Simulation summary

Task: estimate the RPBE result for a (100) slab of InBi (indium bismuthide) [P4/nmm, tetragonal] (14.7 Å film).
Answer: electron work function 3.64 eV

Task: estimate the GGA-PBEsol result for a (110) slab of CsCl-type nickel monoaluminide (16.4 Å film).
Answer: electron work function 4.84 eV
Measurements on it find a work function of 4.81 eV (CsCl structure (B2), (110) face, photoemission low-energy cutoff).

Task: estimate the GGA-PBEsol result for a (11-20) slab of CNTaTi [R3m, rhombohedral] (9.2 Å film).
Answer: electron work function 3.69 eV

Task: estimate the rev-vdW-DF2 result for a two-dimensional (2D) nanosheet of AsClFe2 [P4mm, tetragonal] (4 layers) (remark: doubtful).
Answer: electron work function 4.95 eV

Task: estimate the GGA-PBE result for a (110) slab of HfTiSi4 (hafnium titanium silicide) [F222, orthorhombic] (6.4 Å film).
Answer: electron work function 4.04 eV

Task: estimate the GGA-PBEsol result for a (100) slab of MnP-type nickel germanide (10.7 Å film).
Answer: electron work function 4.73 eV

Task: estimate the rev-vdW-DF2 result for a (010) slab of HfTiN (hafnium titanium nitride) [Cmmm, orthorhombic] (11.2 Å film).
Answer: electron work function 3.67 eV

Task: estimate the DFT-LDA result for the (100) surface of WTiO4 [I-4m2] (7.7 Å film).
Answer: electron work function 4.20 eV

Q: What does GGA-PBEsol give for a (010) slab of intermetallic CuAl3 [C2/m, monoclinic] (4.2 Å film)?
A: The electron work function is 4.44 eV.

Q: What does rev-vdW-DF2 give for a (11-20) slab of PtCoSi4 (platinum cobalt silicide) [R-3m, rhombohedral] (7.7 Å film)?
A: The electron work function is 5.22 eV.

Q: What does DFT-LDA give for a thin film exposing the (100) face of intermetallic TiZr (about 8 Å thick ({11-20} on the underlying hexagonal axes))?
A: The electron work function is 3.43 eV.

Q: What does DFT-LDA give for a two-dimensional (2D) nanosheet of ScVTe10 (scandium vanadium telluride) [Amm2, orthorhombic] (1 layer) (remark: doubtful)?
A: The electron work function is 4.93 eV.